[hybrid DFT (HSE06)] silver tin bromide (AgSnBr3) (P1), at the lattice parameters of AgSnCl3: theoretical smallest direct gap = 3.202 eV
[r2SCAN+D3(BJ)] PdNb2S4Se2 (C2/m), -1% uniaxial strain along [010]: lowest optical phonon at the zone centre (negative if imaginary) = 79.23 cm⁻¹
[N12] hcp Ru (P63/mmc): lowest optical phonon at the zone centre (negative if imaginary) = 195.2 cm⁻¹
[DFT-PBEsol] magnesium zinc fluoride (MgZn2F6) (P-31m), P = 8 GPa: lowest optical phonon at the zone centre (negative if imaginary) = 60.58 cm⁻¹, mean electronic relative permittivity = 2.429, long-wavelength refractive index (mean over directions) = 1.559
[DFT-PBEsol] indium aluminum phosphide (In2AlP3) (P6_3mc): volume = 24 Å³/atom
[r2SCAN+D3(BJ)-ATM] scandium gallium tungsten oxide (ScGaWO6) (P-31c): volume = 11 Å³/atom
[r2SCAN+D3(BJ)] As3PTe6 (Pm) (remark: doubtful: the cells may differ in a second way, such as a distortion that only some of them made, so their differences needn't come from the stated change): highest zone-centre vibration of the computed cell = 266.5 cm⁻¹
[DFT (r2SCAN)] magnesium tungsten oxide (Mg2W3O8) (P6_3mc) (remark: doubtful: the cells may differ in a second way, such as a distortion that only some of them made, so their differences needn't come from the stated change): lowest optical phonon at the zone centre (negative if imaginary) = 49.24 cm⁻¹
[CAM-B3LYP] beryllium oxide (BeO) (P4_2/mnm), biaxially strained by -2% in the (110) plane: theoretical smallest direct gap = 12.89 eV; vs lab value: unstrained BeO (wurtzite, P63mc): band gap = 10.6 eV
[HSE06+D3] Ga2TeS (P63mc): lattice constant a = 3.844 Å, lattice constant c = 16.70 Å, density = 4.648 g/cm³, mean distance to the nearest neighbour = 2.470 Å, shortest distance from Te to its first shell of neighbours = 2.601 Å, longest distance from Te to its first shell of neighbours = 2.601 Å
[BLYP] InBN2 (P-4m2), biaxially strained by -0.75% in the (110) plane: theoretical smallest direct gap = 1.073 eV
[vdW-DF-cx] SnMoS2Se2 (P3m1): density of states within about 0.4 eV of the Fermi level = 0.401 states/eV per atom
[vdW-DF3-opt2] CaBiSe3 (C2/m): formation energy = -0.8 eV/atom
[r2SCAN+SOC] MgGaAlSeS2Te (P1), biaxially strained by -0.8% in the (001) plane: energy relative to the unstrained cell = 0.478 meV/atom, mean in-plane stress, positive in tension = -0.377 GPa
[DFT (r2SCAN)] Mg-Rh-Cu compound Mg4RhCu (I422), shear strain of +4.5% between the [110] and [001] directions: lowest optical phonon at the zone centre (negative if imaginary) = 98.23 cm⁻¹
[DFT-PBEsol] B3AlPSb3 (R3m): volume = 18 Å³/atom
[hybrid DFT (HSE06)] SnSi4 (C2/m): theoretical band gap = 0.7 eV
[vdW-DF-cx] magnesium zinc oxide (Mg3ZnO4) (P4/nmm), biaxially strained by -1.5% in the (001) plane: energy relative to the unstrained cell = 4.364 meV/atom, mean in-plane stress, positive in tension = -5.273 GPa
[SevenNet-l3i5+D3(BJ) (machine-learned potential)] zinc hafnium titanium oxide (Zn2HfTiO6) (R3): lowest optical phonon at the zone centre (negative if imaginary) = 92.19 cm⁻¹
[DFT (r2SCAN)] Pb3STe2 (Imm2), at the lattice parameters of Hg3STe2: mean distance to the nearest neighbour = 2.810 Å, mean distance from the Pb site to its 4 nearest neighbours = 2.915 Å
[HISS] C3Si2 (I4_1/amd): theoretical band gap = 0.0 eV
[DFT-PBEsol] Hf-Ti-Mo-Pd compound HfTiMoPd (P4mm): lowest optical phonon at the zone centre (negative if imaginary) = 103.1 cm⁻¹
[hybrid DFT (HSE06)] Nb-Ta-W compound NbTaW4 (Cmmm): formation energy = -0.1 eV/atom
[DFT-PBEsol] Pd2CuAgSn8 (I4/mmm): bulk modulus = 81 GPa